Computed values

crystal; space group; method; average volume per atom [Å^3/atom]; measured
Al8CO4N4; P3, #143; DFT (r2SCAN); 11.1; -
BSCl; P-3m1, #164; r2SCAN+D4; 16.8; -
NaSrPaZrO6; Pc, #7; DFT (r2SCAN); 14.3; -
half-Heusler LiZnP; -; r2SCAN+rVV10; 15.3; volume = 16.08 Å³/atom (diffraction)
Ba4AgPd2O6Br2; I4/mmm; r2SCAN+rVV10; 18.7; -
Rb2Sc6Se6S3; P-31m, #162; DFT (r2SCAN); 25.3; -
Li7Nb9O18; Cm, #8; DFT (r2SCAN); 10.5; -
LiHg22Cd8CmS32; P-42m, #111; r2SCAN+rVV10; 25.4; -
Cs6Cu12ScTi2Mo2ReTe8Se12S4; Pm, #6; DFT (r2SCAN); 29.1; -
YBe2AlB12; C2/c; DFT (r2SCAN); 8.3; -
OsInGaAl; Pmn2_1, #31; r2SCAN+rVV10; 19.2; -
CaMg15SnSi7O32; Cm; r2SCAN0; 9.7; -